Calculations on a (100)-oriented orthorhombic Cd5S2Te3 surface [Imm2, No. 44] (4.4 Å film) with HSE yield a calculated bandgap energy of 2.9 eV.
Calculations on a (010)-oriented monoclinic silver gallium telluride surface [P2_1/c, No. 14] (4.1 Å film) with SOGGA yield a calculated bandgap energy of 1.8 eV. Measurements on bulk AgGaTe2 (I-42d) find a band gap of 1.32 eV.
Calculations on monoclinic CsNa2I3 [C2/m, No. 12] with SOGGA yield a calculated bandgap energy of 3.3 eV.
With HISS+SOC, we obtain for a (010)-oriented monoclinic In2Au2Sn surface [P2_1/m, No. 11] (7.1 Å film) a calculated bandgap energy of 0.0 eV.
With HSE03, we obtain for Cs2MgI4 [I4/mmm] a calculated bandgap energy of 3.3 eV.
Calculations on a (10-10) slab of Cu5Al (about 8 Å thick ({11-20} on the underlying hexagonal axes), with Ag for the outermost Cu) with DFT-LDA yield a calculated bandgap energy of 0.0 eV.
With r2SCAN+rVV10, we obtain for 1T-cobalt diselenide a calculated bandgap energy of 0.0 eV. In experiments on CoSe2 (pyrite, Pa-3), the band gap is 0 eV (a metal, no gap).
With HISS, we obtain for a (100)-oriented orthorhombic InAl2N3 surface [Imm2, No. 44] (9.6 Å film) a calculated bandgap energy of 3.2 eV.
Calculations on a two-dimensional structure of trigonal vanadium(III) chloride [P-31m, No. 162] (1 layer) with HSE06+D3 yield a calculated bandgap energy of 2.6 eV. When VCl3 (R-3) is measured, the band gap is 2.08 eV (film, 1 layer, 4.3 K, scanning tunnelling spectroscopy).
With vdW-DF3-opt1, we obtain for tetragonal V4N3 [I4/mmm, No. 139] a calculated bandgap energy of 0.0 eV.
With WC, we obtain for beta-magnesium silver antimonide a calculated bandgap energy of 0.0 eV. As measured, MgAgSb (I-4c2) has a band gap of 0.16 eV (estimate from experiment).
Calculations on Ba2SrB2O6 [C2/m] with HISS+SOC yield a calculated bandgap energy of 6.1 eV.
With HSE, we obtain for tetragonal Nb3O2N [P4/mmm, No. 123] a calculated bandgap energy of 0.0 eV.
Calculations on a (110)-oriented monoclinic Ca3Pt4Ga2 surface [C2/m, No. 12] (7.8 Å film) with HSE yield a calculated bandgap energy of 0.0 eV.
Calculations on a (100)-oriented tetragonal Cu2AlBS4 surface [I-4, No. 82] (12.7 Å film) with HSE (remark: doubtful: the cells may differ in a second way, such as a distortion that only some of them made, so their differences needn't come from the stated change) yield a calculated bandgap energy of 1.9 eV.
With r2SCAN+rVV10, we obtain for a (100)-oriented tetragonal Ca6ZnAl surface [I4/mmm, No. 139] (10.5 Å film) a calculated bandgap energy of 0.0 eV.